compound	symmetry	system	observed	theory	result
HfCaNa2Te4	P2/m	+2% biaxial strain in the (010) plane	-	DD-PBE0	calculated minimum direct band gap 0.875 eV
AgSrTeBr	P4/nmm	on the lattice of SrAgTeCl	-	r²SCAN	calculated minimum direct band gap 2.014 eV
scheelite-type barium tungstate	I41/a	-	-	HSE06	calculated minimum direct band gap 6.379 eV
Mo2O2ICl7	P1	at 1 GPa	-	HSE06	calculated minimum direct band gap 1.207 eV; reciprocal of the direction-averaged inverse hole effective mass 2.366 mₑ
OII-hafnium dioxide	-	+3% biaxial strain in the (001) plane	unstrained HfO2 (phase not stated): smallest direct gap = 5.9 eV	mTASK	calculated minimum direct band gap 4.954 eV
ilmenite-type MgGeO3	R-3	-1% uniaxial strain along [1-100]	unstrained MgGeO3 (Pbca): optical gap = 5.68 eV (polycrystal, 295 K, diffuse reflectance)	DD-RSH-CAM	calculated minimum direct band gap 7.943 eV
Fr2NiF6	Fm-3m	-	-	HSE06	calculated minimum direct band gap 4.579 eV; median energy of optical excitations 12.91 eV
Si3GeC6	Cm	-1.2% uniaxial strain along [100]	-	GFN1-xTB (tight binding)	calculated minimum direct band gap 1.733 eV
InScB2O6	R-3	-	-	PBEsol	calculated minimum direct band gap 4.385 eV
C4Br2F6Te	C2/c	-	-	r²SCAN+D3(BJ)	calculated minimum direct band gap 2.810 eV
BiInSnTe4	-	two-dimensional (2D) nanosheet, +3% uniaxial strain along a shortest lattice vector	-	GW (G0W0@PBE)	calculated minimum direct band gap 1.142 eV
CsNbI5Cl	P1	-	-	HSE06	calculated minimum direct band gap 1.326 eV
C6H8N2	P21/c	-	-	r²SCAN+D4	calculated minimum direct band gap 3.041 eV
RuNbLiSi	F-43m	-	-	SG4	calculated minimum direct band gap 1.347 eV
aluminium niobate	P21212	+1% biaxial strain in the (100) plane, other dimensions held	-	GW (G0W0@r²SCAN)	calculated minimum direct band gap 4.181 eV
HfPtS3Te	P3m1	-	-	MN15-L	calculated minimum direct band gap 1.170 eV
Pb5Mg2S5Se2	Cm	-	-	PBEsol	calculated minimum direct band gap 0.663 eV
Zn8S5Se2Te	P3m1	-1.5% biaxial strain in the (0001) plane	-	HSE06	calculated minimum direct band gap 1.070 eV; median energy of optical excitations 6.803 eV
C12H10Cl2HgN2O4	P-1	at 1 GPa	-	HSE06+D3	calculated minimum direct band gap 3.336 eV
GaAgP2Se6	P-31c	+1% biaxial strain in the (0001) plane, other dimensions held	unstrained GaAgP2Se6 (α, orthorhombic, Pbca): band gap = 2.6 eV	r²SCANh	calculated minimum direct band gap 1.550 eV
SnSi4O9	C2	at 1.5 GPa	-	r²SCAN0	calculated minimum direct band gap 5.401 eV
InSc3YN5	Imm2	-	-	vdW-DF3-opt1	calculated minimum direct band gap 0.707 eV
ordered Hg0.4Zn0.6S	R3m	-	-	LDA	calculated minimum direct band gap 0.471 eV
RbClF6	R-3m	on the lattice of KClF6	-	HSE06	calculated minimum direct band gap 4.578 eV
zincblende cadmium(II) sulfide	F-43m	+3% uniaxial strain along [110]	unstrained CdS (phase not stated): hole mass = 0.81 m_e (1.7 K, cyclotron resonance); unstrained CdS (zincblende, F-43m): band gap = 2.4 eV (300 K, direct)	HSE06	calculated minimum direct band gap 1.998 eV; reciprocal of the direction-averaged inverse hole effective mass 0.410 mₑ; strain energy per atom 3.681 meV/atom; σ (uniaxial, tension positive) 1.546 GPa
AuS2Cl	C2221	-	-	HSE06+D3	calculated minimum direct band gap 1.910 eV; median energy of optical excitations 3.235 eV
RbCuC2	P42/mmc	-	-	HSE06	calculated minimum direct band gap 3.280 eV; VRH shear modulus G 13.03 GPa; Young's modulus (Voigt–Reuss–Hill average) 33.83 GPa; stiffness matrix element C11 152.6 GPa; stiffness matrix element C12 3.46 GPa; stiffness matrix element C13 6.67 GPa
AgC5N6H3	P21/c	+1.2% uniaxial strain along [001]	-	HSE06	calculated minimum direct band gap 3.157 eV
CuSrSeF	P4/nmm	+1.5% biaxial strain in the (001) plane, other dimensions held	CuSrSeF (P4/nmm): optical gap = 2.8 eV (at an unstated temperature, by optical transmission, on a film)	HSE06	calculated minimum direct band gap 2.363 eV; median energy of optical excitations 6.936 eV
B-tantalum(V) oxide	-	-4.5% uniaxial strain along [100]	unstrained Ta2O5 (Amm2): band gap = 4.0 eV (powder, diffuse reflectance)	evGW@r²SCAN	calculated minimum direct band gap 5.787 eV
Bi2Si3Se9	P63/m	-	-	HSE12	calculated minimum direct band gap 2.475 eV
NbGaPb2O6	Fm-3m	-	-	MS0	calculated minimum direct band gap 2.979 eV